Calculated properties

Task: estimate the PBEsol result for α′-Ag3In [No. 221].
Answer: volume per atom 17.7 Å³/atom
Measurements on it find a volume of 17.79 Å³/atom (diffraction).